First-principles data

GGA-PBEsol gives KNaMnF4 [Amm2] a volume of 15.4 Å^3/atom.

PET-MAD-S 1.6 (machine-learned potential) gives Pt3Zn3SnSb [Pmm2] (remark: doubtful: it relaxed to a cell whose proportions differ from the given one's by over 8%) a volume of 17.2 Å^3/atom.

GGA-PBEsol predicts that Sb2WO6 [Aea2] (ε_biax = +2% in the (010) plane) (remark: doubtful) has a me* of 1.98 m_0.

r²SCAN predicts that a freestanding sheet of MnOBr has a workfunction of 6.20 eV.

r²SCAN predicts that Ti5Se4 [I4/m] (ε_biax = +1.5% in the (001) plane) has a near-Fermi-level density of states (DOS, window half-width ≈ 0.2 eV) of 0.750 states/eV per atom, a strain energy of 4.870 meV per atom and a half-trace of the in-plane stress tensor (compression negative) of 2.658 GPa.

PET-OMAD-S (machine-learned potential) gives HgTi3 [Pm-3m] an isotropic aggregate VP of 4.446 km s⁻¹, an isotropic aggregate VS of 2.041 km s⁻¹ and a Debye temperature from elastic constants of 266.7 K.

GGA-PBEsol predicts that a sheet of In2TeSe (-1% uniaxial strain in its plane, at right angles to a shortest lattice vector) has a lowest q = 0 optical phonon frequency ν_opt (minus sign if imaginary) of 33.36 cm^-1.

LDA predicts that cubic double perovskite ScPb2SbO6 has a me* of 0.30 m_0.

r²SCAN gives delta-AuSn [P63/mmc] a volume of 23.0 Å^3/atom. In experiments on AuSn (P63/mmc), the volume is 22.35 Å³/atom (diffraction).

r²SCAN predicts that Y2ScInN4 [Cccm] has a me* of 0.34 m_0.

r²SCAN predicts that Li2SiO3 [Cmc21] (-3.6% biaxial strain in the (001) plane, other dimensions held) (remark: doubtful: two programs disagree under PBEsol) has a strain energy of 20.26 meV per atom.

PET-OMAD-S (machine-learned potential) gives Ta3AlC2 [P63/mmc] (+2% biaxial strain in the (0001) plane) a volume of 13.4 Å^3/atom. Measurements on unstrained Ta3AlC2 (P63/mmc) find a volume of 13.18 Å³/atom (293 K, diffraction).

WC predicts that a freestanding sheet of germanium(II) iodide (GeI2) has a hole conductivity effective mass (directional harmonic mean) of 0.884 m_0.

PET-OMAD-S (machine-learned potential) gives Sc5AlN6 [R32] a lowest q = 0 optical phonon frequency ν_opt (minus sign if imaginary) of 85.80 cm^-1.

r²SCAN gives BaBrI [F-43m] (at 8 GPa) (remark: without LO-TO splitting) a highest phonon wavenumber at q = 0 (without LO–TO splitting) of 136 cm^-1.

LDA gives GeF2 [Pnma] (remark: doubtful) a hole conductivity effective mass (directional harmonic mean) of 7.369 m_0.

GGA-PBEsol predicts that CoPtNi6 [P4/mmm] has a density ρ of 11.38 g/cm^3, a mean nearest-neighbor separation of 2.455 Å, an a of 3.543 Å, a lattice parameter c of 7.044 Å and an average distance from the Co site to its 12 nearest neighbors of 2.461 Å.

GGA-PBE predicts that CdPtInPb [F-43m] has a near-Fermi-level density of states (DOS, window half-width ≈ 0.2 eV) of 0.510 states/eV per atom and a Fermi velocity averaged over the Fermi surface of 9.584 10⁵ m/s.

rigid-ion Morse (force field) gives zirconium titanate (ZrTiO4) [Pmn2_1] (ε_biax = -1.5% in the (001) plane) a volume of 11.5 Å^3/atom.

GGA-PBE gives TaNb3N4 [Pmm2] (+3% uniaxial strain along [010]) (remark: doubtful) a me* of 0.26 m_0.

rev-vdW-DF2 gives ScNi6AsP3 [P-6m2] (+2.4% uniaxial deformation along [0001]) a volume of 12.5 Å^3/atom.

GGA-PBEsol predicts that MgZn2O3 [I-4m2] has an εs of 8.3.

SCAN gives calcium dichloride (CaCl2) [Fm-3m] (sheared by +2.25% between the [110] and [001] axes) a calculated energy band gap of 5.37 eV. As measured, unstrained CaCl2 (Pnnm) has a band gap of 10.5 eV (single crystal, XPS and quantum yield).

LDA predicts that Hg2ZnTe3 [Imm2] (-0.75% biaxial strain in the (010) plane) has an a of 4.405 Å, a b-axis length of 13.40 Å, a lattice parameter c of 6.251 Å, a density ρ of 7.643 g/cm^3, a mean nearest-neighbor separation of 2.655 Å and a minimum first-shell coordination distance d_min of Zn of 2.591 Å.

LDA gives Zr2Nb3N5 [R-3m] (on the lattice of Ru2Nb3N5) a calculated energy band gap of 0.00 eV.

GGA-PBEsol predicts that HgBe3S2Te2 [P3m1] has a near-Fermi-level density of states (DOS, window half-width ≈ 0.2 eV) of 0.224 states/eV per atom.

GGA-PBE predicts that a sheet of PtSSe has a mean nearest-neighbor separation of 2.456 Å, a separation of the outermost nuclei along the surface normal of 2.546 Å, an a of 3.659 Å and an average distance from the Pt site to its 6 nearest neighbors of 2.467 Å.

HSE06@PBE predicts that Ga3P2As [Cm] has a calculated min. direct gap of 1.821 eV.

GGA-PBE gives Ca2TiMnO6 [Fm-3m] (on the lattice of Sr2TiMnO6) a me* of 0.55 m_0.

PET-OMat-S (machine-learned potential) gives Hf6MoGa2 [P-62m] a lowest q = 0 optical phonon frequency ν_opt (minus sign if imaginary) of 53.68 cm^-1.

PBE0 gives TlInClBr [P4mm] (+1% uniaxial strain along [001]) a calculated min. direct gap of 3.127 eV.

GGA-PBEsol predicts that lead zirconate titanate 50/50 (Pb2ZrTiO6) [Amm2] (-1% uniaxial deformation along [100]) has a calculated energy band gap of 2.23 eV.